Cr4CN3 [Cmmm] by GGA-PBEsol → density of states within about 0.2 eV of the Fermi energy 0.725 states/eV per atom, spin polarization ratio near the Fermi energy 36.35 %, highest spin magnetic moment among all atomic sites 1.574 μB
MgSnO3 [Pm-3m] by HSE06@PBE → calculated minimum direct energy gap 3.499 eV
WHfS2Se2 [No. 6] by r²SCAN+D3(BJ) → volume 21 Å^3/atom
NiSb2VO6 [No. 14] by r²SCAN → total magnetic moment per atom 0.3 μB per atom
NiCr2O4 [No. 74] by GGA-PBE → density of states within about 0.4 eV of the Fermi energy 0.509 states/eV per atom, spin polarization ratio near the Fermi energy -53.67 %, highest spin magnetic moment among all atomic sites 2.749 μB; vs measured: NiCr2O4 (Fddd): ordered moment 1.83 μB (for Ni, 2 K, neutron powder diffraction)
Fe3N4 [Fd-3m] by GGA-PBEsol → formation energy per atom 0.0 eV per atom
ZrV4N5 [No. 71], +2.4% uniaxial strain along [100] by GGA-PBEsol → density of states within about 0.2 eV of the Fermi energy 0.725 states/eV per atom, uniaxial stress σ (positive in tension) 7.992 GPa
Cu3PAs [No. 25] by GGA-PBEsol → density of states within about 0.2 eV of the Fermi energy 0.484 states/eV per atom
rhombohedral BaTiO3 [R3m] by PET-MAD-S 1.6 (machine-learned potential) → volume 13 Å^3/atom; vs measured: volume 12.84 Å³/atom (diffraction)
CdZnSSe [No. 26], +2.4% uniaxial strain along [010] by GGA-PBEsol → lattice parameter a 3.956 angstrom, unit cell dimension b 7.212 angstrom, lattice constant c 6.624 angstrom, volumetric mass density 5.076 g/cm3, ⟨d_NN⟩ 2.424 angstrom, shortest bond length from Cd to its first coordination sphere 2.534 angstrom
CoCu [No. 187] by GGA-PBE → density of states within about 0.2 eV of the Fermi energy 0.981 states/eV per atom, average Fermi velocity 3.279 10⁵ m/s, spin polarization ratio near the Fermi energy -65.77 %, Voigt–Reuss–Hill shear modulus 64.04 GPa, modulus of elasticity (Hill average) 170.2 GPa, elastic stiffness coefficient c11 288.7 GPa
Ba2ZnTeO6 [No. 225], +2% biaxial strain in the (001) plane, other dimensions held by HSE06@PBE → calculated bandgap 2.1 eV; vs measured: unstrained Ba2ZnTeO6 (12-layer polytype, R-3m): band gap 3.52 eV (powder, UV-visible absorption)
WPt [No. 123] by GGA-PBE → lattice parameter a 2.738 angstrom, lattice constant c 4.154 angstrom, volumetric mass density 20.21 g/cm3, ⟨d_NN⟩ 2.738 angstrom, shortest bond length from Pt to its first coordination sphere 2.738 angstrom, d_max from Pt to its first coordination shell 2.839 angstrom
Sb2Se2Te, sheet, +0.75% biaxial strain in its plane by GGA-PBEsol → ⟨d_NN⟩ 2.899 angstrom, vertical distance between the top and bottom atoms 6.875 angstrom, shortest bond length from Sb to its first coordination sphere 2.799 angstrom, d_max from Sb to its first coordination shell 2.988 angstrom
LaInN2 [P4/mmm] by PET-OMat-S (machine-learned potential) → elastic stiffness coefficient c44 68.96 GPa, VRH Poisson's ratio 0.286, speed of sound (longitudinal, polycrystalline) 5.219 km/s, transverse wave speed c_T in a polycrystalline solid 2.859 km/s, Debye temperature Θ_D from the average sound velocity 373.9 K
CdNi3O4 [No. 221], +1% uniaxial strain along [111], other dimensions held by GGA-PBEsol → uniaxial stress σ (positive in tension) 2.424 GPa
Hf2ZrCN2 [No. 139] by GGA-PBE → lattice parameter a 3.245 angstrom, lattice constant c 13.86 angstrom, volumetric mass density 11.11 g/cm3, ⟨d_NN⟩ 2.281 angstrom, shortest bond length from C to its first coordination sphere 2.266 angstrom, d_max from C to its first coordination shell 2.294 angstrom
SiSn [No. 8], +0.75% biaxial strain in the (001) plane by r²SCAN → density of states within about 0.2 eV of the Fermi energy 0.030 states/eV per atom, energy difference ΔE with respect to the unstrained lattice 1.169 meV/atom, average of the two in-plane principal stresses (tension taken as positive) 0.922 GPa
ZrCl4 [No. 13] by PBE+D3(BJ) (remark: without LO-TO splitting) → ω_max(Γ) 396 cm-1
TiO2 [No. 136], on the lattice of SnO2 by GGA-PBE (remark: doubtful) → conduction-band effective mass 1.12 mₑ; vs measured: unstrained TiO2 (anatase, I41/amd): electron mass 1 m_e (smallest effective mass, slightly oxygen-deficient)
MgCdZn2O4 [No. 8], -3% uniaxial strain along [010] by GGA-PBEsol → lattice parameter a 12.26 angstrom, unit cell dimension b 3.226 angstrom, lattice constant c 5.859 angstrom, volumetric mass density 5.393 g/cm3, ⟨d_NN⟩ 1.989 angstrom, shortest bond length from Zn to its first coordination sphere 1.948 angstrom
CdMg4Se5 [No. 119] by GGA-PBEsol → volume 27 Å^3/atom
B2NP [No. 187] by LDA (remark: without LO-TO splitting) → ω_max(Γ) 1385 cm-1
KLaZr2O6 [No. 121], +2.4% biaxial strain in the (001) plane by r²SCAN+rVV10 → conduction-band effective mass 1.28 mₑ
PtPd2 [No. 164] by LDA → calculated bandgap 0.0 eV
Co2Mg11 [No. 217] by GGA-PBE (remark: doubtful) → density of states within about 0.4 eV of the Fermi energy 0.543 states/eV per atom
PtPbSeTe [No. 123] by optB88-vdW → formation energy per atom -0.1 eV per atom
CuZnO2 [No. 115] by LDA → formation energy per atom -1.1 eV per atom
zinc-blende SiGe, +1.5% biaxial strain in the (001) plane by PET-MAD-S 1.6 (machine-learned potential) → volume 22 Å^3/atom
B1 LiCl by r²SCAN → static relative permittivity 12; vs measured: static permittivity 11.86 (290 K)
zinc-blende ZnTe by PET-MAD-S 1.6 (machine-learned potential) → formation energy per atom -0.6 eV per atom; vs measured: formation enthalpy -30 kcal/mol (298 K)
LiAu3O2 [R-3m] by GGA-PBEsol (remark: without LO-TO splitting) → ω_max(Γ) 729 cm-1